Compound	Symmetry	Case	Method	Result	experiment
AgBiS$_{2}$	P6$_{3}$/mmc	-	r2SCAN+D4	formation energy from the elements -0.26 eV atom⁻¹	AgBiS2 (phase not stated): formation enthalpy = -118.6 kJ/mol (298 K, EMF)
NaCa$_{3}$ScS$_{5}$	Cm	-	r2SCAN+rVV10	ρ$_{calc}$ 2.69 g/cm3; energy relative to the most stable decomposition products 44 meV/atom; atomization energy per atom 5.00 eV atom⁻¹	-
BiSb$_{2}$O$_{4}$Cl	P4/mmm	-	r2SCAN+rVV10	ρ$_{calc}$ 7.11 g/cm3; energy relative to the most stable decomposition products 99 meV/atom; atomization energy per atom 3.98 eV atom⁻¹	-
Sc$_{4}$Ir$_{2}$Ga$_{3}$	P$\bar{3}$m1	-	DFT (PBE)	formation energy from the elements -0.72 eV atom⁻¹	-
BiSeI	Pnma	-	HSEsol	average volume per atom 32.4 Å³ per atom	volume = 32.34 Å³/atom (293 K, diffraction)
RbYbPt$_{5}$	P4/mmm	-	r2SCAN meta-GGA	net magnetic moment μ 0.11 μB per atom	-
BaRh$_{2}$AsP	P4/nmm	-	r2SCAN meta-GGA	average volume per atom 20.6 Å³ per atom	-
CsSn$_{2}$Cl$_{5}$	I4/mcm	-	r2SCAN meta-GGA	electronic dielectric permittivity ε$_{el}$ (r2SCAN meta-GGA) 3.78	-
RbNiBr$_{3}$	Pm$\bar{3}$m	-	r2SCAN+rVV10	ρ$_{calc}$ 4.81 g/cm3; energy relative to the most stable decomposition products 56 meV/atom; atomization energy per atom 3.21 eV atom⁻¹	-
CoO(OH)	R3m	spin-paired calculation	r2SCAN meta-GGA	compression modulus 151 GPa	-
SnS	P6$_{3}$mc	-	HSE06 hybrid DFT	computed bandgap energy 0.00 eV	SnS (Pnma): band gap = 1.1 eV
szomolnokite (FeSO$_{4}$·H$_{2}$O)	-	-	r2SCAN meta-GGA	computed bandgap energy 1.35 eV	-
NaSnSb	P6$_{3}$mc	-	DFT (PBE)	computed bandgap energy 0.00 eV	-
TlRaO2Br	Cmcm	-	r2SCAN+rVV10	formation energy from the elements -1.68 eV atom⁻¹	-
PtCuAl$_{3}$	P3m1	-	DFT (PBE)	formation energy from the elements -0.59 eV atom⁻¹	-
KPt2ScS6	P-31m	-	r2SCAN+rVV10	ρ$_{calc}$ 4.55 g/cm3; energy relative to the most stable decomposition products 65 meV/atom; atomization energy per atom 4.61 eV atom⁻¹	-